DFT results

PBEsol+DMFT gives Pb$_{Cu}$ in rhombohedral perovskite LaCuO$_{3}$ (1 in 8) a largest lasting moment of a d shell in the paramagnet of 0.339 μB and a largest instantaneous moment of a d shell of 0.967 μB.
rVV10 gives Cl substituting for S (site 2 of 10) in Hf2Zr2VS10 (P3m1) (1 in 30) a substitution energy of -0.4 eV.
DD-r²SCANH predicts that Ag$_{2}$SeO$_{3}$ (P2$_{1}$/c, no. 14) has a calculated widest gap near the Fermi level of 4.327 eV and a calculated gap between filled and empty levels of 4.327 eV. Measurements on it find a band gap of 3.72 eV (powder, diffuse reflectance).
vdW-DF2 predicts that H$_{i}^{×}$ in YCd$_{2}$BiO$_{6}$ (R3, no. 146) (30-atom cell) has a net spin moment of the cell of 0.914 μB and a largest spin moment on one atom of 0.156 μB.
r²SCAN+SOC predicts that La$_{6}$Ir$_{2}$CoAu (R3, no. 146) has a density of states within about 0.4 eV of the Fermi level of 0.786 states/eV per atom.
HSE06+D3(BJ) predicts that Ni$_{2}$CuTeS$_{5}$ (Cm, no. 8) has a calculated band gap of 0.0 eV.
r2SCAN gives Fe$_{Pd}^{×}$ in FeCo$_{2}$PdNi$_{4}$ (P-4m2, no. 115) (32-atom cell, from the pure elements) a defect formation energy of 0.0 eV.
r2SCAN predicts that H$_{i}^{×}$ in Y$_{3}$PtZn$_{2}$ (P-3m1, no. 164) (36-atom cell) has a density of states within about 0.4 eV of the Fermi level of 0.531 states/eV per atom.
DD-PBE0 gives K$_{2}$PdF$_{4}$ (P4/mmm, no. 123) (remark: doubtful) a calculated widest gap near the Fermi level of 6.893 eV.
PBEsol predicts that BaPdO$_{3}$ (P6$_{3}$mc, no. 186) has a shear modulus (Hill average) of 28.14 GPa, a Young's modulus (Hill average) of 74.51 GPa, an elastic constant C11 of 120.6 GPa, an elastic constant C12 of 43.59 GPa, an elastic constant C13 of 28.88 GPa and an elastic constant C33 of 198.8 GPa.
BEEF-vdW predicts that Na$_{Zr}$ in MgZr$_{2}$ (C2/m, no. 12) (1 in 24) (remark: doubtful: it includes the strain energy of another functional's geometry) has a substitution energy of 1.4 eV.
PET-MAD-S 1.6+D3(BJ) (machine-learned potential) predicts that AlSCl (P3m1, no. 156) has a shear modulus (Hill average) of 16.21 GPa, a Young's modulus (Hill average) of 41.32 GPa, an elastic constant C11 of 90.52 GPa, an elastic constant C12 of 30.36 GPa, an elastic constant C13 of 6.03 GPa and an elastic constant C33 of 40.43 GPa.
r2SCAN predicts that B$_{C}$ (6-fold site) in CsC (Pnma, no. 62) (1 in 16) has a substitution energy of 2.2 eV.
HSE06 predicts that a 2D slab of PtSe$_{2}$ has an ionization potential of 6.1 eV.
r²SCAN+SOC gives LaPdSn2 (Cmcm) a density of states within about 0.2 eV of the Fermi level of 0.420 states/eV per atom.
PBEsol gives Cu$_{Mg}$ in MgY$_{2}$Rh (P4/mmm, no. 123) (1 in 8) a substitution energy of 0.2 eV.
revM11 predicts that C4N2H12Br (P21/c) has a calculated band gap of 10.5 eV.
HSE06 predicts that a neutral Ar interstitial in CdIn2GeN4 (I-42m) (32-atom cell, from the pure elements) (remark: doubtful: it includes the strain energy of another functional's geometry) has a defect formation energy of 8.1 eV.
r2SCAN gives ScAsTe (P4/nmm) a calculated band gap of 0.0 eV.
LDA predicts that a neutral Ir-on-Ag antisite (site 2 of 3) in Sc6IrAg5 (C2/m) (36-atom cell, from the pure elements) (remark: doubtful: it includes the strain energy of another functional's geometry) has a defect formation energy of -1.2 eV.
r2SCAN predicts that Ge substituting for Al in V2Ir3Al (P4/mmm) (1 in 4) has a substitution energy of 1.8 eV.
PBEsol gives V$_{Zn}^{×}$ (site 1 of 2) in CdZn$_{3}$Se$_{4}$ (Pmm2, no. 25) (32-atom cell) (remark: doubtful: the moment doesn't fit the electron count, so bands are partly filled on this k-mesh) a net spin moment of the cell of 0.825 μB and a largest spin moment on one atom of 0.104 μB.
PBEsol predicts that Si$_{Al}$ in 211 MAX phase Ta$_{2}$AlC (1 in 8) has a density of states within about 0.4 eV of the Fermi level of 0.331 states/eV per atom.
HSE06 gives Y$_{4}$Cu$_{3}$AgSe$_{8}$ (P3m1, no. 156) a volume of 24 Å³ per atom.
HISS gives Cl$_{O}$ (site 1 of 2) in LaCoO$_{3}$ (Pnma, no. 62) (8.33% Cl) a net spin moment of the cell of 5 μB and a largest spin moment on one atom of 2.358 μB.
PBEsol gives ScTiIr (Pnma) a lowest optical phonon at the zone centre (negative if imaginary) of 59.47 cm⁻¹.
HSE06 gives In$_{5}$P$_{2}$As$_{3}$ (C2, no. 5) a mean electron mass of 0.05 electron masses.
LDA predicts that Pt$_{Li}$ in Li$_{2}$MnBr$_{4}$ (Cmmm, no. 65) (1 in 8) has a calculated widest gap near the Fermi level of 0.337 eV and a calculated gap between filled and empty levels of 0.337 eV.
r²SCAN+D3(BJ) gives Cs$_{2}$K$_{2}$OsO$_{4}$ (C2/m, no. 12) a largest spin moment on one atom of 0.951 μB.
M08-SO predicts that Pb6SSeTe4 (P1) has a calculated widest gap near the Fermi level of 2.811 eV and a calculated gap between filled and empty levels of 2.811 eV.
PBEsol predicts that Sr2SiGeH12 (R-3m) (remark: doubtful) has a hole mass (harmonic mean over directions) of 0.626 m_e.
HSE06 predicts that Cd$_{Cu}$ in PdCuF$_{6}$ (R-3, no. 148) (1 in 4) has a net spin moment of the cell of 3 μB and a largest spin moment on one atom of 0.871 μB.